DFT results

At the BEEF-vdW level, tetragonal ScRh$_{2}$Cu in P4/mmm shows an enthalpy of formation of -0.55 eV atom⁻¹.
At the PBEsol level, anti-K2NiF4-type Sr$_{4}$Sb$_{2}$O shows an average electron effective mass of 0.20 m₀.
According to r2SCAN, trigonal Mg$_{3}$Cd$_{3}$Se$_{2}$Te$_{4}$ in P3m1 ((0001)-plane biaxial strain: +0.5%) has an E$_{strained}$ − E$_{unstrained}$ of 0.364 meV/atom and a mean in-plane stress σ$_{∥}$ (positive = tensile) of 0.361 GPa.
According to r2SCAN, monoclinic PbCO$_{2}$Cl in C2/m ((010)-plane biaxial strain: +1%) has a computed min. direct gap of 3.507 eV.
According to PBEsol, orthorhombic In$_{4}$GaAs$_{4}$P in Imm2 has a bulk modulus B$_{0}$ of 60 GPa.
According to PBEsol, cubic MgZrFe$_{4}$ in F$\bar{4}$3m has an enthalpy of formation of -0.18 eV atom⁻¹.
At the PBEsol level, tetragonal AgHg$_{2}$AlSe$_{4}$ in I$\bar{4}$2m shows an enthalpy of formation of -0.39 eV atom⁻¹.
At the PET-OMat-S (machine-learned potential) level, trigonal In$_{4}$Ga$_{2}$As$_{3}$Sb$_{3}$ in P3m1 (-0.5% [1$\bar{1}$00] uniaxial strain) shows an E$_{strained}$ − E$_{unstrained}$ of 0.112 meV/atom and a uniaxial stress σ (positive in tension) of -0.246 GPa.
At the r2SCAN+SOC level, cubic MgTiIrGa in F$\bar{4}$3m (+1% [111] uniaxial strain) shows a computed min. direct gap of 1.289 eV.
At the PBEsol+U level, tetragonal AgZnPO$_{4}$ in I$\bar{4}$ ((001)-plane biaxial strain: +0.8%) shows a volume per atom of 14.1 Å3/atom. As measured, unstrained AgZnPO4 (P21/c) has a volume of 14.08 Å³/atom (296 K, diffraction).
According to PBEsol, trigonal InGa$_{5}$Bi$_{6}$ in P3m1 has a volume per atom of 32.8 Å3/atom.
According to PBEsol, orthorhombic CsKAu$_{2}$F$_{8}$ in Imm2 (in the CsRbAu$_{2}$F$_{8}$ lattice) (remark: without LO-TO splitting) has a maximum zone-center phonon frequency (no LO-TO splitting) of 584 cm⁻¹.
At the PBEsol+D3(BJ) level, cubic LiMgAs in F$\bar{4}$3m shows a computed E$_{g}$ of 1.25 eV.
At the HSE06 level, Ga3AlN2P2 in Cm shows a volume per atom of 15.2 Å3/atom.
According to PET-OMat-S (machine-learned potential), C15 TaV$_{2}$ (-1% [110] uniaxial strain) (remark: without LO-TO splitting) has a maximum zone-center phonon frequency (no LO-TO splitting) of 351 cm⁻¹.
According to PBEsol, cubic TiMn$_{2}$Ga in Fm$\bar{3}$m ((001)-plane biaxial strain: -1.2%) has a DOS near E$_{F}$ (about ±0.2 eV) of 0.549 states/eV per atom, a mean Fermi velocity ⟨v$_{F}$⟩ of 1.948 10⁵ m/s, a spin polarization ratio near the Fermi energy of -84.01 %, a largest local spin magnetic moment μ$_{spin}$ of 1.748 μ_B, an E$_{strained}$ − E$_{unstrained}$ of 2.792 meV/atom and a mean in-plane stress σ$_{∥}$ (positive = tensile) of -2.966 GPa.
At the PBEsol level, monoclinic Ta$_{3}$NbAs$_{4}$S$_{4}$ in Pm shows an enthalpy of formation of -0.59 eV atom⁻¹.
At the PBEsol level, rhombohedral KAsF$_{6}$ in R$\bar{3}$ (remark: without LO-TO splitting) shows a maximum zone-center phonon frequency (no LO-TO splitting) of 656 cm⁻¹. Experiment gives it a highest zone-centre phonon of 703 cm⁻¹ (powder, infrared absorption).
At the HSE06 level, tetragonal RbKSe in P4/nmm shows a volume per atom of 37.8 Å3/atom.
According to LDA, rhombohedral Mo$_{3}$CP$_{2}$ in R32 has a computed E$_{g}$ of 0.00 eV.
According to MS1, monoclinic Pd$_{2}$Au in C2/c (remark: doubtful: it includes the strain energy of another functional's geometry) has an energy relative to the I4/mmm phase of 32.37 meV/atom.
At the PBEsol level, rhombohedral Pb$_{3}$ZnSe$_{3}$Te in R3m shows an enthalpy of formation of -0.41 eV atom⁻¹.
According to GW (G₀W₀@HSE06), orthorhombic K$_{3}$RbCl$_{4}$ in Cmmm has a computed min. direct gap of 8.428 eV.
According to SCAN, chalcopyrite AgGaSe2 in I-42d has a volume per atom of 24.8 Å3/atom. In experiments on it, the volume is 24.26 Å³/atom (diffraction).
At the HSE06 level, monoclinic Mg$_{4}$NbPN$_{6}$ in Cm shows a computed E$_{g}$ of 3.56 eV.
At the LDA level, trigonal Zr$_{2}$SnSe$_{3}$Te$_{3}$ in P3m1 (remark: without LO-TO splitting) shows a maximum zone-center phonon frequency (no LO-TO splitting) of 241 cm⁻¹.
According to BLYP, cubic YAlF$_{6}$ in Fm$\bar{3}$m ((001)-plane biaxial strain: -3%) has a static dielectric constant ε$_{0}$ of 5.6.
According to PET-OMAD-S (machine-learned potential), rhombohedral Sc$_{3}$Bi$_{2}$ in R$\bar{3}$m (remark: without LO-TO splitting) has a maximum zone-center phonon frequency (no LO-TO splitting) of 256 cm⁻¹.
According to PBEsol+D3, hexagonal KSrCO$_{3}$F in P$\bar{6}$m2 has a computed min. direct gap of 4.148 eV. Experimentally, it has an optical gap of 6.36 eV (single crystal, UV transmission cut-off wavelength).
At the PBEsol on HSE06 bands + SOC level, orthorhombic Sc$_{2}$Se$_{2}$Te in Immm ((100)-plane biaxial strain: +0.5%) shows an electron mobility (directional average, 300 K) of 55.26 cm²/(V s), a directionally averaged electron mobility in the plane of the applied strain at room temperature of 62.17 cm²/(V s), a 300 K electron mobility, perpendicular to the plane of strain of 41.45 cm²/(V s), a μ$_{h}$ (300 K, directional average) of 198.2 cm²/(V s), a μ$_{h}$ (strain-plane average, 300 K) of 141.6 cm²/(V s) and an out-of-plane hole mobility at room temperature (normal to the strain plane) of 311.4 cm²/(V s).
At the SevenNet-0 (machine-learned potential) level, rhombohedral MgMnAu$_{3}$Sn in R3m (remark: not the ground state) shows an enthalpy of formation of -0.16 eV atom⁻¹.
According to rVV10, orthorhombic YSBr in Pmmn (remark: without LO-TO splitting) has a maximum zone-center phonon frequency (no LO-TO splitting) of 303 cm⁻¹.